Zn2CaO3 (space group P3m1) (under an applied pressure of 12 GPa) was studied in GW (G0W0@PBE), where its calculated smallest valence-to-conduction band gap at the same k-point equals 2.553 eV. C7H8N4S (space group P21) (-1% biaxial strain in the (001) plane) was studied in RS-DDH, where its calculated smallest valence-to-conduction band gap at the same k-point equals 5.139 eV. Within HSE06, WTiRb2N4 (space group I-4) (+1% biaxial strain parallel to (001)) is found to have a calculated smallest valence-to-conduction band gap at the same k-point of 2.775 eV, a harmonic average of the effective mass of holes over crystal directions of 0.664 m_0, a strain-induced change in total energy of 1.049 meV/atom and a mean in-plane normal stress in the tension-positive convention of 0.903 GPa. Ga5As2Sb3 (space group I-4m2) was studied in HSE06, where its calculated smallest valence-to-conduction band gap at the same k-point equals 0.753 eV. C4H10S (space group P1) was studied in DD-r2SCANH, where its calculated smallest valence-to-conduction band gap at the same k-point equals 7.311 eV. MoZn2O4 (space group C2/c) was studied in BLYP, where its calculated smallest valence-to-conduction band gap at the same k-point equals 1.000 eV. ZnPbHg6Se8 (space group Pm) was studied in PBEsol+D3(BJ) (remark: doubtful: the gap is so narrow that the bands may be crossed or inverted), where its calculated smallest valence-to-conduction band gap at the same k-point equals 0.488 eV. Within r2SCANh, Ag2SiO3 (space group P212121) (+0.8% uniaxial strain along [010]) is found to have a calculated smallest valence-to-conduction band gap at the same k-point of 1.794 eV. Zn4CsAs3 (space group P4/mmm) was studied in r²SCAN, where its calculated smallest valence-to-conduction band gap at the same k-point equals 0.198 eV. Sn3MgO4 (space group I4mm) (shear strain of +1.2% between the [110] and [001] directions) was studied in LDA, where its calculated smallest valence-to-conduction band gap at the same k-point equals 1.665 eV. SnLa2SrO6 (space group R-3) was studied in DSH, where its calculated smallest valence-to-conduction band gap at the same k-point equals 6.978 eV. Mg6Te5Se (space group C2/m) (shear strain of +2.4% between the [001] and [010] directions) was studied in revTPSS, where its calculated smallest valence-to-conduction band gap at the same k-point equals 0.764 eV. InAlGa4N6 (space group Cmmm) was studied in TASK, where its calculated smallest valence-to-conduction band gap at the same k-point equals 2.725 eV. Within r²SCAN, AlScN2 (space group C2/m) is found to have a calculated smallest valence-to-conduction band gap at the same k-point of 2.133 eV. Cd2SeTe (space group P-4m2) (+1% [100] uniaxial strain) was studied in HSE06, where its calculated smallest valence-to-conduction band gap at the same k-point equals 1.027 eV. Within LDA+U, ThCs2I6 (space group Fm-3m) is found to have a calculated smallest valence-to-conduction band gap at the same k-point of 2.888 eV. Within rev-vdW-DF2, TlHO (space group P-1) (constrained to the InHO lattice) (remark: doubtful: the gap is so narrow that the bands may be crossed or inverted) is found to have a calculated smallest valence-to-conduction band gap at the same k-point of 0.128 eV. Li5NBr2 (space group Immm) (+3% (001) biaxial strain, out-of-plane dimension fixed) was studied in HSE06, where its calculated smallest valence-to-conduction band gap at the same k-point equals 3.313 eV, its strain-induced change in total energy equals 6.675 meV/atom and its mean in-plane normal stress in the tension-positive convention equals 2.055 GPa. Within DD-r2SCANH, Sc2In3AlN6 (space group P3m1) (+3.6% biaxial strain in the (0001) plane) is found to have a calculated smallest valence-to-conduction band gap at the same k-point of 2.382 eV. Within evGW0@PBEsol, TiHfCa2O6 (space group I4/m) (under an applied pressure of 1.5 GPa) is found to have a calculated smallest valence-to-conduction band gap at the same k-point of 5.392 eV. Within HSE06, Rb2Au2SeS5 (space group C2) is found to have a calculated smallest valence-to-conduction band gap at the same k-point of 2.900 eV. Within HSE06, KCsGe2Sb2 (space group P3m1) is found to have a calculated smallest valence-to-conduction band gap at the same k-point of 0.593 eV and a median optical excitation energy of 3.315 eV. Within HSE06, silicon(IV) oxide (SiO2) (space group Ama2) (under an applied pressure of 16 GPa) is found to have a calculated smallest valence-to-conduction band gap at the same k-point of 8.546 eV. In experiments on SiO2 (P42/mnm) at ambient pressure, the optical gap is 8.75 eV (single crystal, 290 K, optical absorption threshold). Within DD-RSH-CAM, tungsten(VI) chloride (WCl6) (space group R-3) (under an applied pressure of 1.5 GPa) is found to have a calculated smallest valence-to-conduction band gap at the same k-point of 3.217 eV.